Simulation summary

compound, space group, theory, result, experiment
MgZrN2, P3m1, r²SCAN, net magnetization 0.00 Bohr magnetons per atom, -
Ta2CrOs, Fm-3m, r²SCAN, net magnetization 0.00 Bohr magnetons per atom, -
monoclinic iron titanium chloride FeTiCl₅, #12, r2SCAN+U+rVV10, density 2.89 g/cm³; ΔE vs. competing phases 5 meV/atom, -
triclinic P₄TeS₄, #1, r2SCAN+D4, net magnetization 0.00 Bohr magnetons per atom, -
tetragonal CsGa₄As₃Se₂, #115, r2SCAN+rVV10, net magnetization 0.00 Bohr magnetons per atom, -
monoclinic Cs₅Bi₃B₂S₁₀, #10, HSE06, calculated band gap E_g 2.12 eV, -
LaYO3, P3m1, the RPA on formation and cohesion (on PBEsol's orbitals), RPA-calculated E_form -3.65 eV/atom, -
tetragonal manganese palladium germanide Mn₂PdGe, #123, r²SCAN, density 8.10 g/cm³; ΔE vs. competing phases 61 meV/atom; E_coh 3.91 eV/atom; D(E_F) 0.54 per eV per atom, -
K2NaAlP2, Ibam, r2SCAN+rVV10, net magnetization 0.00 Bohr magnetons per atom, -
rhombohedral manganese iron niobium oxide Mn₂FeNbO₆, #146, HSE06, HSE06 band gap 2.56 eV, -
NaBr2, C2/m, r²SCAN, formation energy per atom -1.18 eV/atom, -
LiPO3, C2/c, DD-r2SCANH, "DD-r²SCANH direct–fundamental gap difference E_g,dir − E_g 0.07 eV", -
monoclinic sodium lithium niobium oxide Na₄Li₁₁Nb₅O₂₀, #13, HSE06, formation energy per atom -2.43 eV/atom, -
orthorhombic trivanadium pentoxide, #36, r2SCAN+U, calculated band gap E_g 0.60 eV, "V3O5 (semiconducting low-temperature phase, P2/c): optical gap = 0.62 eV (single crystal, 296 K, direct-transition plot, approximate, reflectance)"
hexagonal cesium potassium phosphide Cs₂KP, #194, DD-RSH-CAM with spin-orbit coupling, calculated band gap E_g 1.07 eV, -
cubic rubidium auride, #225, HSEsol, net magnetization 0.00 Bohr magnetons per atom, -
orthorhombic Cs₂KU₂Si₄O₁₄, #65, r²SCAN, density 4.89 g/cm³; ΔE vs. competing phases 6 meV/atom; E_coh 6.18 eV/atom; D(E_F) 0.26 per eV per atom, -
PbPtO3, P63, HSE06, average volume per atom 16.2 Å³/atom, -
Co8Ni3Cu3, R-3m, "PBEsol+DMFT at 600 K with a fixed double counting, paramagnetic", "PM-state E_gap (DMFT) 0.0 eV; DFT+DMFT mass enhancement factor 2.1; γ per formula unit (DMFT) 139.3 mJ/(mol K²); maximum root-mean-square z component of the instantaneous local moment in DMFT 1.63 μ_B; largest long-time local moment (z component, paramagnetic DMFT) 0.8 μ_B", -
K2Ra2V3F12, I4/mmm, r2SCAN+rVV10, average volume per atom 14.9 Å³/atom, -
hexagonal Ta₂V₃Ga intermetallic, #194, r²SCAN, average volume per atom 14.9 Å³/atom, -
LiThSi, I4/mmm, r²SCAN, maximum local magnetic moment 0.08 μ_B; volume magnetization μ_0M 0.07 T; abs(P(E_F)) 39 %; energy change from FM to the most stable non-FM ordering 19.5 meV per magnetic atom, -
tetragonal dicopper sulfide, #129, r2SCAN+rVV10, average volume per atom 17.1 Å³/atom, Cu2S (P43212): volume = 15.02 Å³/atom (diffraction)
monoclinic NaYNiRuO₆, #4, r2SCAN+U, calculated minimum direct band gap 0.25 eV, -
tetragonal Li₂(N₃)Cl, #115, PBE, average volume per atom 16.7 Å³/atom, -
tetragonal MnCrAsO₆, #102, PBE+U, formation energy per atom -1.80 eV/atom, -
dehydroxylated pyrophyllite (Al₂Si₄O₁₁), -, r2SCAN+D4, density 2.61 g/cm³; ΔE vs. competing phases 52 meV/atom, -
orthorhombic rubidium iron oxide Rb₂FeO₃, #63, r2SCAN+U, calculated minimum direct band gap 0.47 eV, -
tetragonal cerium(III) vanadate, #88, r²SCAN, maximum local magnetic moment 0.93 μ_B; volume magnetization μ_0M 0.15 T; energy change from FM to the most stable non-FM ordering 0.0 meV per magnetic atom, -
hexagonal lithium europium arsenide LiEuAs, #189, PBE, density 5.76 g/cm³; ΔE vs. competing phases -61 meV/atom; E_coh 3.22 eV/atom; D(E_F) 0.14 per eV per atom, -
orthorhombic lithium iron titanium oxide LiFeTiO₄, #74, r2SCAN+rVV10, exchange splitting of the conduction band minimum 0.00 eV, -
monoclinic gold phosphide Au₂P₃, #12, r2SCAN+rVV10, modulus of rigidity (G) 36 GPa; Young's modulus E 96 GPa, -